Simulation summary

- zinc-blende ScN [F-43m]: r2SCAN atomic volume 14.5 Å³/atom [measured: ScN (Fm-3m): volume = 10.94 Å³/atom (diffraction)]
- wurtzite ZnS, biaxially strained by +1.2% in the (0001) plane: Stillinger-Weber (force field) atomic volume 20.0 Å³/atom [measured: unstrained ZnS (P63mc): volume = 19.81 Å³/atom (diffraction)]
- Ga<sub>2</sub>AlAs<sub>3</sub> [I-4m2], under uniaxial strain of +1% in the [110] direction: GFN1-xTB (tight binding) atomic volume 23.3 Å³/atom
- GaBO<sub>2</sub>S [Ima2]: PBEsol atomic volume 13.3 Å³/atom
- CaMnO3 [R-3]: PET-OMat-S (machine-learned potential) atomic volume 12.0 Å³/atom
- La<sub>2</sub>BiAlO<sub>6</sub> [P4/mmm]: MACE-MPA-0 (machine-learned potential) atomic volume 14.2 Å³/atom
- MgCdCrO<sub>4</sub> [Imma]: PBE+U atomic volume 12.1 Å³/atom
- m-Li<sub>2</sub>ZrO<sub>3</sub>, biaxially strained by +1.5% in the (001) plane: rigid-ion Morse (force field) atomic volume 10.3 Å³/atom
- monoclinic AlNbO<sub>4</sub>: PBE atomic volume 12.1 Å³/atom
- NaBiRu2O6 [P4/mmm]: MACE-MPA-0 (machine-learned potential) atomic volume 12.4 Å³/atom
- SnCdS2 [P4mm]: rev-vdW-DF2 atomic volume 24.4 Å³/atom
- AgCuGa<sub>2</sub>Se<sub>4</sub> [I-4], under uniaxial strain of -1.5% in the [110] direction: PBEsol atomic volume 22.8 Å³/atom